When Rb2Mn3S4 [Ibam] is calculated with DFT-HSE06, the calculated band gap is 3.4 eV.
When MgMnTeO₆ [P312, trigonal] is calculated with r2SCAN+U, the calculated band gap is 2.6 eV.
When CeV₄O₁₂ [Pbcn, orthorhombic] is calculated with DFT-HSE06, the calculated band gap is 3.1 eV.
When Mo₅Si₂As [Fmmm, orthorhombic] is calculated with DFT-r2SCAN, the calculated band gap is 0.0 eV.
We ran DFT-HSE06 on Ag₂MgSnTe₄ [I4̄2m, tetragonal] and found that its calculated band gap is 0.8 eV.
When Te7S2 [C2] is calculated with r2SCAN+rVV10, the calculated band gap is 0.7 eV.
We ran DFT-HSE06 on LiMg₆Ga₂AlTe₉ [C222, orthorhombic] and found that its calculated band gap is 1.1 eV.
When BaSc₂Si₂O₈ [R3̄, rhombohedral] is calculated with DFT-r2SCAN, the calculated band gap is 3.3 eV.
We ran DFT-r2SCAN on Ba2CaO3 [P-3m1] and found that its calculated band gap is 2.7 eV.
We ran DFT-HSE06 on As₂O₂S [P2₁/c, monoclinic] and found that its calculated band gap is 3.3 eV.
We ran HSE06 with spin-orbit coupling on NiSnSe [P2₁3, cubic] and found that its calculated band gap is 0.0 eV.
We ran DFT-r2SCAN on Sc₅B₄N₃ [P3̄m1, trigonal] and found that its calculated band gap is 0.0 eV.
When NbMo₇AsSe [P4mm, tetragonal] is calculated with r2SCAN+D4, the calculated band gap is 0.0 eV.
When SrTiSiO₅ [C2/c, monoclinic] is calculated with HSE06+D3, the calculated band gap is 4.7 eV.
We ran HSE06+D3 on ZnGa2SiSb4 [Pmn21] and found that its calculated band gap is 0.9 eV.
When WRe₂Te₄ [P1̄, triclinic] is calculated with DFT-HSE06, the calculated band gap is 1.0 eV.
When LiSiON [Pca2₁, orthorhombic] is calculated with GW (G0W0 from r2SCAN), the calculated band gap is 8.3 eV.
When BP3O6N2 [C2] is calculated with GW (G0W0 from r2SCAN), the calculated band gap is 8.8 eV.
We ran r2SCAN+rVV10 on Lu₂IrIn [Fm3̄m, cubic] and found that its calculated band gap is 0.0 eV.
When CdZn₅Se₃S₃ [P1, triclinic] is calculated with DFT-HSE06, the calculated band gap is 2.5 eV.
We ran DFT-HSE06 on LiMgB₃C₃ [P6₃22, hexagonal] and found that its calculated band gap is 1.7 eV.
Experiment gives Cu2WO4 (P1) a band gap of 1.97 eV (powder, diffuse reflectance). We ran DFT-r2SCAN on Cu₂WO₄ [P1̄, triclinic] and found that its calculated band gap is 1.3 eV.
We ran DFT-HSE06 on Re₃CoOs [Amm2, orthorhombic] and found that its calculated band gap is 0.0 eV.
When LaAc₃Si₃ [R3c, rhombohedral] is calculated with HSEsol, the calculated band gap is 0.0 eV.
When Mg₂ZnSb₂ [P3m1, trigonal] is calculated with DFT-HSE06 (remark: without spin-orbit coupling), the calculated band gap is 0.2 eV.
When Ca₂Hf₃Ti₃O₁₄ [C2/c, monoclinic] is calculated with DFT-HSE06, the calculated band gap is 4.7 eV.
As measured, AgNbO3 (phase not stated) has a band gap of 2.9 eV. When AgNbO₃ (silver niobium oxide) [R3c, rhombohedral] is calculated with DFT-HSE06, the calculated band gap is 3.5 eV.
When Sn₄WO₁₁ [P1̄, triclinic] is calculated with DFT-HSE06, the calculated band gap is 3.5 eV.
We ran r2SCAN+U+rVV10 on CrVO₂(OH)₂ [C2/m, monoclinic] and found that its calculated band gap is 1.5 eV.
When Y₂IrO₆ [P2₁/c, monoclinic] is calculated with DFT-HSE06, the calculated band gap is 1.8 eV.
We ran G0W0 with spin-orbit coupling on NaNbO₂ [P6₃/mmc, hexagonal] and found that its calculated band gap is 2.3 eV.
We ran DFT-HSE06 on Ga8Sn3Te17 [Pm] and found that its calculated band gap is 0.6 eV.